Calculated properties

[vdW-DF-cx] Sn3Si4C3 (Cm) (remark: doubtful: it includes the strain energy of another functional's geometry): formation energy = 0.33 eV per atom
[r2SCAN meta-GGA] RhPt3 (11-20) surface (R-3m), t_film = 4.1 Å: work function = 5.14 eV
[r2SCAN meta-GGA] Ca2Zn4GeSi3 (C222), As-on-Si substitution (As_Si) (5-fold site), 1-in-9 replacement: density of states within about 0.4 eV of the Fermi level = 0.151 states/eV per atom
[sX-LDA] β-PbO, Hf-on-Pb substitution (Hf_Pb), 1-in-16 replacement: calculated widest gap near the Fermi level = 1.889 eV, calculated gap between filled and empty levels = 0.518 eV; vs observed: undoped PbO (massicot (β), Pbcm): band gap 2.8 eV (approximate value)
[DFT (PBEsol)] V2AlF9 (P-3m1), Co-on-vanadium substitution (Co_V), 1-in-6 replacement: density of states within about 0.4 eV of the Fermi level = 0.489 states/eV per atom, spin polarisation near the Fermi level = 64.21 %, net spin moment of the cell = 12.1 μB, largest spin moment on one atom = 2.655 μB
[HSE12s] Co2P2O7 (C2/m): calculated band gap = 6.15 eV
[r2SCAN meta-GGA] CuHg2GaTe4 (I-42m), P-on-Te substitution (P_Te), 1-in-16 replacement: calculated gap between filled and empty levels = 0.000 eV
[DFT (PBEsol)] Ba2PdO2F2 (I4/mmm): density of states within about 0.4 eV of the Fermi level = 0.461 states/eV per atom
[EAM (force field)] TiCu2Al (P63/mmc): volume = 15.5 Å³ per atom; vs observed: TiCu2Al (Fm-3m): volume 13.66 Å³/atom (diffraction)
[r2SCAN meta-GGA] LaAu2Ge2 (P4/nmm), neutral vacant Ge site (Va_Ge) (5-fold site), cell size N_atoms = 30: density of states within about 0.4 eV of the Fermi level = 0.392 states/eV per atom
[optB86b-vdW] CaCoNiSi2 (100) surface (I-4m2), t_film = 7.7 Å (remark: doubtful: it includes the strain energy of another functional's geometry): surface energy = 1.81 J/m²
[r2SCAN meta-GGA] Ba2Ag (10-10) surface (P-3m1), t_film = 4.1 Å: surface energy = 0.47 J/m²